First-principles data

DFT (PBEsol) run on Lu2Sc2Si3 (P-6m2) finished: volume = 24.4 Å³/atom
MACE-MPA-0 (machine-learned potential) run on CuRh2Se4 (Fd-3m), -0.8% biaxial strain in the (001) plane finished: volume = 20.1 Å³/atom
SevenNet-0 (machine-learned potential) run on Si2GeO6 (C2) finished: volume = 13.7 Å³/atom
r2SCAN meta-GGA run on TiWGe (P-62m), -0.5% biaxial strain in the (11-20) plane finished: volume = 15.6 Å³/atom
MEAM (force field) run on Ti (Fm-3m) finished: volume = 17.7 Å³/atom; vs expt.: Ti (P63/mmc): volume 17.64 Å³/atom (diffraction)
PET-OMat-S (machine-learned potential) run on La6AlSb (P4/mmm) finished: volume = 31.2 Å³/atom
DFT (PBE) run on TiZrO4 (I-4m2) finished: volume = 13.1 Å³/atom
GFN1-xTB (tight binding) run on Ga5BAs6 (P3m1), -1.5% biaxial strain in the (10-10) plane finished: volume = 21.8 Å³/atom
SevenNet-l3i5 (machine-learned potential) run on ordered Si0.25Ge0.75 (P-4m2), +3.6% biaxial strain in the (001) plane finished: volume = 23.7 Å³/atom
MACE-MPA-0 (machine-learned potential) run on Zr2GeSiO8 (I-4), -2.4% uniaxial strain along [001] finished: volume = 10.5 Å³/atom
PET-MAD-S 1.6 (machine-learned potential) run on ordered Mo0.25W0.75 (Fm-3m), -2% biaxial strain in the (001) plane finished: volume = 15.5 Å³/atom
DFT (PBEsol) run on Hf5Ga3 (P6_3/mcm), -1.2% biaxial strain in the (0001) plane finished: volume = 18.7 Å³/atom; vs expt.: unstrained Hf5Ga3 (P63/mcm): volume 19.48 Å³/atom (diffraction)
revPBE run on ordered In0.5Al0.5N (P3m1) finished: volume = 13.5 Å³/atom
PET-OMat-S (machine-learned potential) run on VCuNi (Imm2) finished: volume = 11.8 Å³/atom
PBE+U run on Rb3Fe2O4 (Fdd2) finished: volume = 18.3 Å³/atom
DFT (PBE) run on Ga3SbSeTe5 (Cm) finished: volume = 31.3 Å³/atom
rVV10 run on Ge2Y2Te5 (P-3m1) finished: volume = 32.2 Å³/atom
SevenNet-l3i5 (machine-learned potential) run on Ag3Au5 (I4/mmm), -1% biaxial strain in the (110) plane finished: volume = 18.0 Å³/atom
DFT (PBEsol) run on W2CrMoO12 (Imm2) finished: volume = 13.6 Å³/atom
PBEsol+D3(BJ) run on ordered GaP0.6As0.4 (R3m) finished: volume = 20.9 Å³/atom
PBE+D3(BJ) run on HfSnS2Se2 (P3m1), -4.5% biaxial strain in the (0001) plane finished: volume = 22.1 Å³/atom
DFT (PBE) run on PdCo2 (P63/mmc) finished: volume = 12.8 Å³/atom
SevenNet-l3i5 (machine-learned potential) run on CoPd2Si6 (P-3m1) (remark: doubtful: it relaxed to a cell whose proportions differ from the given one's by over 8%) finished: volume = 14.9 Å³/atom
DFT (PBEsol) run on ordered CrSe0.5Te0.5 (Pmn2_1) finished: volume = 19.3 Å³/atom
CHGNet 0.3.0 (machine-learned potential) run on CuV2O6 (C2/m) finished: volume = 12.7 Å³/atom
PBE+D3(BJ) run on ordered Mo0.75W0.25S2 (Imm2), +1.5% uniaxial strain along [001] finished: volume = 17.5 Å³/atom
PET-OMat-S (machine-learned potential) run on La3YO6 (Cm), -2% biaxial strain in the (001) plane finished: volume = 15.4 Å³/atom
DFT (PBE) run on ε-Ag3Sn finished: volume = 19.4 Å³/atom; vs expt.: volume 18.49 Å³/atom (diffraction)
r2SCAN meta-GGA run on BaAlBO3F2 (P-62c), -0.75% uniaxial strain along [0001] finished: volume = 12.0 Å³/atom; vs expt.: unstrained BaAlBO3F2 (P63/m): volume 12.12 Å³/atom (diffraction)
PET-OMat-S (machine-learned potential) run on rhombohedral perovskite CsGeI3 finished: volume = 46.2 Å³/atom; vs expt.: volume 42.79 Å³/atom (293 K, diffraction)
DFT (PBE) run on LuYO3 (P3m1), +2% biaxial strain in the (0001) plane finished: volume = 13.6 Å³/atom
MACE-MPA-0 (machine-learned potential) run on CrCuSeTe (P3m1), -0.8% uniaxial strain along [0001] finished: volume = 19.9 Å³/atom